Calculated properties

Compound, Space group, System, Functional, Result, expt.
(112̄0)-oriented wurtzite cadmium selenide surface, P6₃mc, 4.3 Å film, DFT (LDA), conduction band minimum below the vacuum level 4.1 eV, CdSe (P63mc): electron affinity 4.87 eV (photoemission ionisation energy minus band gap)
TiZr₂N₃, P3̄m1, -, DFT-PBE, DOS within ~0.4 eV of EF 0.363 states/eV per atom, -
Mo2S2SeTe, P3m1, "neutral Mo vacancy (next to 3 S and 3 Te), 24-atom cell, from the pure elements", PBE+D3(BJ), formation enthalpy 3.9 eV, -
InGa₃Al₂P₆, R3, "point defect Ga_P⁰ (site 3 of 4), 24-atom cell", WC, calculated energy gap between occupied and unoccupied states 0.000 eV, -
TiCo, Pm3̄m, -, DFT-PBE, DOS within ~0.2 eV of EF 1.012 states/eV per atom; average Fermi velocity 3.300 10⁵ m/s; maximum local spin moment 0.746 μ_B, -
cristobalite-type boron arsenate, -, "point defect P_As, 1 in 5", DFT-PBEsol, "length of lattice vector a 4.494 Å; c-axis length 6.791 Å; ⟨dNN⟩ (dopant site, 4-fold coordination) 1.543 Å; relative change in volume per atom -1.554 %", -
Sr4Hf3ZrO12, P4/m, -, DFT-PBE, electron effective mass m* 0.65 m_0, -
Hf2NbTaTiC5, Imm2, -, DFT (r2SCAN), E_f -1.0 eV/atom, -
SnSiS₃, R3c, -, PBE0@PBE, calculated energy gap 1.9 eV, -
cesium superoxide, I4/mmm, "point defect Cᵢ⁰, under -2% of biaxial strain in the (001) plane, 24-atom cell, Cs-rich", PET-OMat-S (machine-learned potential), formation enthalpy -3.7 eV, -
InGaBAs₃, P3m1, "point defect Gaᵢ⁰, 24-atom cell", DFT-PBEsol, greatest distance moved by any host atom 3.007 Å, -
Ba₂LaCu₂TlO₇, Pmm2, "point defect V_O⁰ (site 4 of 4), 26-atom cell", DFT-PBEsol, DOS within ~0.4 eV of EF 0.209 states/eV per atom, -